{"compound": "PbAl2ZrO6", "space_group": "P4/mmm", "system": "at p = 4 GPa", "method": "PBEsol", "volume per atom [Å3/atom]": 10.0}
{"compound": "Ti5VO10", "space_group": "Amm2", "system": "+2% (001) biaxial strain", "method": "PBEsol", "volume per atom [Å3/atom]": 11.4}
{"compound": "Pb4SnS4Te", "space_group": "R3m", "system": "+3% [010] uniaxial strain", "method": "LDA", "strain energy [meV/atom]": 4.592, "uniaxial stress σ (positive in tension) [GPa]": 1.903}
{"compound": "Ni3Sn", "space_group": "R-3m", "system": "keeping the Ni3Fe lattice", "method": "LDA", "density of states N(E) averaged over approximately E_F ± 0.2 eV [states/eV per atom]": 1.291, "⟨v_F⟩ [10⁵ m/s]": 2.260, "spin polarization near E_F [%]": -36.07, "largest atomic spin magnetic moment [Bohr magnetons]": 0.344}
{"compound": "gallium monosulfide", "system": "2D sheet", "method": "PBEsol", "calculated bandgap [eV]": 2.47}
{"compound": "Ni2PI", "space_group": "Cm", "system": "+3.6% (001) biaxial strain", "method": "PBE", "unit cell dimension a [Å]": 6.756, "length of lattice vector b [Å]": 3.848, "c lattice constant [Å]": 5.928, "density ρ [g/cm^3]": 6.022, "average nearest-neighbor distance [Å]": 2.358, "minimum first-shell coordination distance d_min of I [Å]": 2.542}
{"compound": "gallium mononitride", "system": "wurtzite-type initial configuration", "method": "GFN1-xTB (tight binding)", "volume per atom [Å3/atom]": 13.0, "measured": "volume 11.52 Å³/atom (diffraction)"}
{"compound": "Mo3W5N8", "space_group": "P-3m1", "method": "revPBE", "remark": "doubtful: it includes the strain energy of another functional's geometry", "total energy with respect to the Cm-ordered phase [meV/atom]": 8.602}
{"compound": "TiS", "space_group": "P-6m2", "system": "-1% uniaxial strain along [0001]", "method": "PET-OMAD-S (machine-learned potential)", "strain energy [meV/atom]": 1.182, "uniaxial stress σ (positive in tension) [GPa]": -2.764}
{"compound": "HfPtS4", "space_group": "P2/m", "system": "+1.2% (100) biaxial strain", "method": "GW (G0W0@LDA)", "remark": "doubtful: the step to a band edge, which was taken from another method's bands, may not hold here", "calculated bandgap [eV]": 1.31}
{"compound": "CsRbPt3S4", "space_group": "Cmcm", "method": "PBEsol", "volume per atom [Å3/atom]": 25.6}
{"compound": "HfZrSi2O8", "space_group": "I-4", "system": "+1% uniaxial strain along [001]", "method": "PBEsol", "hole effective mass (harmonic mean over directions) [m₀]": 1.480, "strain energy [meV/atom]": 0.734, "uniaxial stress σ (positive in tension) [GPa]": 2.638}
{"compound": "Ta2Nb2AsP3", "space_group": "C2", "system": "-3% [010] uniaxial strain", "method": "PBEsol", "unit cell dimension a [Å]": 4.772, "length of lattice vector b [Å]": 11.02, "c lattice constant [Å]": 4.772, "density ρ [g/cm^3]": 9.468, "average nearest-neighbor distance [Å]": 2.511, "minimum first-shell coordination distance d_min of P [Å]": 2.490}
{"compound": "Ru4Ni4Ge3Si5", "space_group": "Pm", "method": "RPBE", "remark": "doubtful: it includes the strain energy of another functional's geometry", "formation energy from the elements [eV atom⁻¹]": -0.40}
{"compound": "Sn2GeSi", "space_group": "P-4m2", "system": "at p = 3 GPa", "method": "LDA", "volume per atom [Å3/atom]": 25.4}
{"compound": "Cd2TiGeO6", "space_group": "R3", "system": "+1% (0001) biaxial strain", "method": "PBE", "unit cell dimension a [Å]": 5.312, "c lattice constant [Å]": 14.96, "density ρ [g/cm^3]": 6.012, "average nearest-neighbor distance [Å]": 1.984, "minimum first-shell coordination distance d_min of Ti [Å]": 1.931, "longest Ti–X distance (X = first-shell neighbor) [Å]": 2.079}